Calculated properties

HSE06 run on KSrRhO3 (C2/m) finished: calculated band gap = 0.00 eV
r2SCAN run on Rh5Ir4Zn (P4/mmm) finished: calculated band gap = 0.00 eV
HSE06 run on Cs2NaCeCl6 (Fm-3m) finished: calculated band gap = 4.84 eV; vs lab value: Cs2NaCeCl6 (Fm-3m): optical gap 3.52 eV (nanostructure, UV-vis absorption)
GW (G0W0@r²SCAN) run on Co(OH)2 (C2/m) finished: calculated band gap = 3.89 eV
HSE06 run on TlYSeS (P6̄m2, #187) finished: calculated band gap = 1.84 eV
r2SCAN run on Sc₆IrP₂ (P6̄2m, #189) finished: calculated band gap = 0.00 eV
HSE06 run on kotoite-type Cd₃(BO₃)₂ finished: calculated band gap = 3.23 eV
HSE06 run on BaHf₂F₁₁ (Ibam, #72) finished: calculated band gap = 0.00 eV
HSE06 run on MoFe₃ (P4/mmm, #123) finished: calculated band gap = 0.00 eV
HSE06 run on Ni3CrTe4 (P-43m) finished: calculated band gap = 0.00 eV
r²SCAN+rVV10 run on InGaBi (I4mm, #107) finished: calculated band gap = 0.00 eV
r2SCAN run on La₅Mg₄Al₄ (I4/m, #87) finished: calculated band gap = 0.00 eV
HSE06 run on NaBiMoO₄(SO₄) (I4̄, #82) finished: calculated band gap = 4.54 eV
HSE06 run on Ag₂Rh₂TiS₆ (C2/m, #12) finished: calculated band gap = 1.15 eV
HSE06 run on Ag₄SiTe₅ (I4, #79) finished: calculated band gap = 0.00 eV
r2SCAN run on SrHf(AsO₄)₂ (C2/m, #12) finished: calculated band gap = 4.63 eV
HSE06 run on Cs2Ba2TeO6 (C2/m) finished: calculated band gap = 3.67 eV
r²SCAN+U run on Cs₂VW₃O₁₂ (R3̄m, #166) finished: calculated band gap = 0.88 eV
HSE06 run on Pa₂Br₈Cl (C2/m, #12) finished: calculated band gap = 0.26 eV
r²SCAN+rVV10 run on Cs₂HgSBr₆ (I4/mmm, #139) finished: calculated band gap = 1.42 eV
r²SCAN+rVV10 run on Rb₂KGaAs₂ (Ibam, #72) finished: calculated band gap = 0.89 eV
r2SCAN run on K₂Pd(IO₃)₆ (R3̄, #148) finished: calculated band gap = 2.24 eV
r2SCAN run on NaYb(CO₃)F₂ (Pnma, #62) finished: calculated band gap = 0.97 eV
r2SCAN run on Cu₂ZnAl₂ (Pmmn, #59) finished: calculated band gap = 0.00 eV